First-principles data

compound  space group  system  method  remark  result
orthorhombic Ba$_2$LaCu$_2$CoO$_7$  Ima2, orthorhombic  -  DFT-r2SCAN  -  average volume per atom 14.4 Å3/atom
orthorhombic chromium uranate  Pbcn, orthorhombic  (111) face  DFT-r2SCAN  -  ionization potential 4.48 eV
orthorhombic Rb$_2$SiAs$_2$  Ibam, orthorhombic  -  DFT-r2SCAN  -  calculated density 3.57 g/cm³; signed distance to the hull of all other phases (positive above) -96 meV per atom; cohesive energy of the solid 2.96 eV/atom
In7GaP8  F-43m  -  r2SCAN+rVV10  -  calculated density 4.70 g/cm³; signed distance to the hull of all other phases (positive above) 14 meV per atom; cohesive energy of the solid 3.48 eV/atom
Heusler Co2TiAl  Fm-3m  (110) surface  RPBE  -  H adsorption energy (RPBE) -0.799 eV
triclinic CaCd$_3$Zn$_8$Te$_{12}$  P1, triclinic  -  HSEsol  -  average volume per atom 30.4 Å3/atom
tetragonal Mg$_2$MnIr$_5$B$_2$  P4/mbm, tetragonal  (001) face, slab: large  DFT-r2SCAN  -  *CO adsorption energy ΔE from r2SCAN -2.678 eV
tetragonal zinc orthotitanate  -  -  DFT-r2SCAN  -  net magnetic moment μ 0.00 μ_B/atom
monoclinic Gd$_2$Si$_4$CN$_6$  P2$_1$/c, monoclinic  -  an estimate of Ce³⁺'s light (PBEsol ΔSCF and a learned potential's force constants, scaled to measurement)  -  estimated photon energy of 5d → 4f emission from trivalent cerium 2.38 eV
Ca3AsN  Pnma  -  r2SCAN+rVV10  -  net magnetic moment μ 0.00 μ_B/atom
orthorhombic Ti$_3$C$_2$N  Immm, orthorhombic  (010) face  the study of adsorption in HSE06+D4 (starting from r2SCAN's structures)  -  E$_{ads}$ of OH (HSE06+D4) -0.15 eV; ΔE_Cl* (HSE06+D4) -0.89 eV; HSE06-D4 adsorption energy of Cl relative to that of OH -0.74 eV
orthorhombic YCuSn$_2$  Cmcm, orthorhombic  -  DFT-r2SCAN  -  average volume per atom 22.8 Å3/atom
rhombohedral Gd$_{15}$LuCu$_{16}$O$_{48}$  R3, rhombohedral  -  DFT-HSE06  the magnetic order is undecided  largest site-resolved magnetic moment 6.87 μ_B; magnetization 0.09 T
tetragonal Al$_{12}$Pb  I4/mmm, tetragonal  -  DFT-r2SCAN  -  net magnetic moment μ 0.00 μ_B/atom
cubic Ca$_7$YF$_{16}$  Fm$\bar{3}$m, cubic  -  PBE0  -  theoretical band gap 1.33 eV
hafnium tin carbide MAX phase  P6$_3$/mmc, hexagonal  -  DFT-r2SCAN  -  net magnetic moment μ 0.00 μ_B/atom
rhombohedral Ca$_2$Rh$_3$Sb  R$\bar{3}$m, rhombohedral  -  DFT-PBEsol  -  K$_0$ 122 GPa
orthorhombic TiPdAu$_2$  Pmmn, orthorhombic  (010) face  DFT-r2SCAN  -  work function 4.78 eV
hexagonal Zr$_2$MnFe$_3$  P6$_3$/mmc, hexagonal  -  DFT-r2SCAN  -  formation energy per atom -0.17 eV/atom
orthorhombic W$_2$Si  Fddd, orthorhombic  -  r2SCAN, from the Fermi surface  -  average plasma frequency 3.32 eV
monoclinic W$_{15}$IrB$_{16}$  C2, monoclinic  (331) face  DFT-r2SCAN  -  surface formation energy 2.42 J m⁻²
Mg3Au2Cd  P-3m1  -  DFT-r2SCAN  -  average volume per atom 18.5 Å3/atom
cubic ordered Ba$_{0.75}$Sr$_{0.25}$O  Pm$\bar{3}$m, cubic  -  DFT-HSE06  -  formation energy per atom -2.57 eV/atom
orthorhombic YPdAg  Pnma, orthorhombic  -  DFT-r2SCAN  -  net magnetic moment μ 0.00 μ_B/atom
orthorhombic Ta$_3$AlC  Cmcm, orthorhombic  (131) face  DFT-PBEsol  -  surface formation energy 2.88 J m⁻²
hexagonal Hf$_3$GeN$_2$  P6$_3$/mmc, hexagonal  -  DFT-r2SCAN  -  {0001} Wulff area fraction 4.6 %
tetragonal Pd$_5$SnTe$_2$  I4/mmm, tetragonal  (001) face  DFT-r2SCAN  -  surface formation energy 0.10 J m⁻²
monoclinic AgRhS$_2$  P2$_1$/m, monoclinic  (001) face, atoms: as cut  r2SCAN+rVV10  -  ionisation potential from a semi-local functional 4.13 eV; E$_{vac}$ − E$_{CBM}$ (semilocal DFT) 3.24 eV
tetragonal Mg$_2$HgCdS$_4$  I$\bar{4}$2m, tetragonal  -  DFT-r2SCAN  -  formation energy per atom -1.07 eV/atom
triclinic AlTe$_8$Se$_7$O$_{32}$  P1, triclinic  -  r2SCANh  the magnetic order is undecided  net magnetic moment μ 0.02 μ_B/atom
cubic Na$_3$AsSe$_3$  P2$_1$3, cubic  -  DFT-HSE06  -  theoretical minimum direct energy gap 2.92 eV; theoretical band gap with SOC 2.76 eV
monoclinic CaY$_2$Te$_4$  P2/m, monoclinic  (10$\bar{1}$) face  r2SCAN+rVV10  -  surface formation energy 0.53 J m⁻²